| Crystal | Space group | Case | Theory | Remark | Result | experiment |
|---|---|---|---|---|---|---|
| Ba2BeN2 | I4/mmm | uniaxial strain ε = +0.75% along [100] | revTPSS | - | volume 20.4 Å³ per atom | - |
| SrNiZnGa | R3m | - | GGA-PBEsol | - | volume 20.6 Å³ per atom | - |
| Ca2CuO3 | Immm | -1% uniaxial strain along [100] | r²SCAN | - | lattice constant a 3.215 Å; lattice constant b 3.787 Å; lattice constant c 12.12 Å; density 4.315 g/cm³; mean distance to the nearest neighbour 2.048 Å; shortest distance from Cu to its first shell of neighbours 1.894 Å | Ca2CuO3 (Immm): a = 3.259, b = 3.779, c = 12.239 Å (diffraction, on the paper's own axes); unstrained Ca2CuO3 (Immm): density = 4.21 g/cm³ (single crystal, X-ray density) |
| MgCd2ZnSe4 | R3m | - | DD-r2SCANH | - | calculated band gap 2.35 eV | - |
| CsClF6 | R-3 | - | DFT-LDA | - | lowest optical phonon at the zone centre (negative if imaginary) 91.28 cm⁻¹ | - |
| AgAu2Cu2 | C2/m | - | HSE | - | energy of formation -0.04 eV per atom | - |
| AlB2-type chromium diboride | - | - | GGA-PBEsol | - | lowest optical phonon at the zone centre (negative if imaginary) 429.3 cm⁻¹ | - |
| Mg2HfO4 | C2/m | -2.25% biaxial strain in the (100) plane | r²SCAN | - | lowest optical phonon at the zone centre (negative if imaginary) 148.7 cm⁻¹; mean electronic relative permittivity 3.203; long-wavelength refractive index (mean over directions) 1.790 | - |
| Zr2PdN | R3m | - | OFR2 | - | energy of formation -1.19 eV per atom | - |
| ordered Hf0.5Zr0.5Pb2 | P-1 | - | GGA-PBEsol | - | bulk modulus 81 GPa | - |
| TiMoPtAl | Pmmm | - | SevenNet-0 (machine-learned potential) | - | volume 15.1 Å³ per atom | - |
| V2Pd | Fmmm | - | PET-MAD-S 1.6 (machine-learned potential) | doubtful: it relaxed to a cell whose proportions differ from the given one's by over 8% | energy of formation -0.14 eV per atom | - |
| AgYSSe | R3m | - | HSE | - | lowest optical phonon at the zone centre (negative if imaginary) 36.59 cm⁻¹ | - |
| CaCdGe | P4/nmm | - | GGA-PBEsol | - | density of states within about 0.4 eV of the Fermi level 0.257 states/eV per atom | - |
| Ca2AgGa | P4/mmm | - | GGA-PBEsol | - | lowest optical phonon at the zone centre (negative if imaginary) 28.52 cm⁻¹ | - |
| magnesium cyanamide | R-3m | +2.25% isotropic strain within the (0001) plane | DFT-LDA | - | volume 10.8 Å³ per atom | - |
| Sc2In2AlN5 | R3m | at 8 GPa | vdW-DF | - | volume 11.5 Å³ per atom | - |
| Ca2Mg4TeS5 | C2/m | - | GAM | - | energy of mixing from CaMg2S3 and CaMg2Te3 in the P-3m1 structure 41.27 meV/atom | - |
| CaHfNi2 | P4/mmm | - | r2SCAN+rVV10 | - | energy of formation -0.25 eV per atom | - |
| HfMg5 | P2/m | - | SCAN+rVV10 | - | calculated band gap 0.00 eV | - |
| Rb2K2CdP2 | R-3m | - | HSE | - | calculated band gap 1.36 eV | - |
| VNbMo4 | P-3m1 | - | r²SCAN | - | lowest optical phonon at the zone centre (negative if imaginary) 189.0 cm⁻¹ | - |
| BaNiRhP2 | I-4m2 | - | AM05 | without LO-TO splitting | top optical phonon 376 cm⁻¹ | - |
| TaO | P4/nmm | - | r²SCAN | - | lattice constant a 2.850 Å; lattice constant c 5.638 Å; density 14.29 g/cm³; mean distance to the nearest neighbour 2.186 Å; shortest distance from Ta to its first shell of neighbours 2.186 Å; longest distance from Ta to its first shell of neighbours 2.406 Å | - |
| sodium niobate | P4mm | - | GGA-PBEsol | - | energy of formation -2.59 eV per atom | NaNbO3 (Pbcm): formation enthalpy = -1315.9 kJ/mol (298 K) |
| AuCuAl | P3m1 | - | HSEsol | - | density of states within about 0.2 eV of the Fermi level 0.188 states/eV per atom; mean Fermi velocity 12.45 10⁵ m/s | - |
| Mg3SSeTe | Cm | - | HISS+SOC | doubtful | hole mass (harmonic mean over directions) 0.683 m_e | - |
| BaLaZnIn3 | P3m1 | - | HSE12 | - | calculated band gap 0.00 eV | - |
| Zn2Y2Cu2As3P | Cm | +2% biaxial strain in the (001) plane | r²SCAN | - | energy relative to the unstrained cell 6.123 meV/atom; mean in-plane stress, positive in tension 2.592 GPa | - |
| NaLiO2 | P-6m2 | - | GGA-PBEsol | doubtful: the cell and its end members may not have kept one structure | energy of mixing from LiO and NaO in the P-6m2 structure 176.3 meV/atom | - |
| Sc2BiO2 | I4/mmm | - | DFT-LDA | - | density of states within about 0.2 eV of the Fermi level 0.116 states/eV per atom | - |
| Ca6STeSe4 | C2/m | - | r²SCAN | - | mean distance from the Ca site to its 6 nearest neighbours 2.988 Å | - |